Computed values

Experimentally, WSe2 (P63/mmc) has a highest zone-centre phonon of 310 cm⁻¹ (resonant Raman scattering). 2H-WSe<sub>2</sub> (P6<sub>3</sub>/mmc, No. 194) was studied in r2SCAN+rVV10 (remark: without LO-TO splitting), where its highest-frequency Γ mode without LO–TO splitting equals 310 cm-1. Within MACE-MPA-0 (machine-learned potential), a sheet of HfZrSn2Se8 (-1.2% uniaxial strain in its plane, at right angles to a shortest lattice vector) (remark: without LO-TO splitting) is found to have a highest-frequency Γ mode without LO–TO splitting of 206 cm-1. A sheet of CuTe (+1.5% biaxial strain in its plane) was studied in PBE+D3 (remark: without LO-TO splitting), where its highest-frequency Γ mode without LO–TO splitting equals 196 cm-1. Within PET-MAD-S 1.6 (machine-learned potential), HfTa<sub>4</sub>C<sub>5</sub> (C2/m, No. 12) (remark: without LO-TO splitting) is found to have a highest-frequency Γ mode without LO–TO splitting of 629 cm-1. Within PBE, ordered Sc<sub>0.6</sub>In<sub>0.4</sub>N (R-3m, No. 166) (remark: without LO-TO splitting) is found to have a highest-frequency Γ mode without LO–TO splitting of 605 cm-1. ordered Rb<sub>0.5</sub>K<sub>0.5</sub>AlH<sub>4</sub> (Cmmm, No. 65) was studied in PBEsol (remark: without LO-TO splitting), where its highest-frequency Γ mode without LO–TO splitting equals 1760 cm-1. Ga2TeSe (P-6m2) (at 1 GPa) was studied in PBE+D3(BJ) (remark: without LO-TO splitting), where its highest-frequency Γ mode without LO–TO splitting equals 298 cm-1. Within WC, ordered SnZr<sub>0.5</sub>Ti<sub>0.5</sub>O<sub>3</sub> (P4/mmm, No. 123) (remark: without LO-TO splitting) is found to have a highest-frequency Γ mode without LO–TO splitting of 761 cm-1.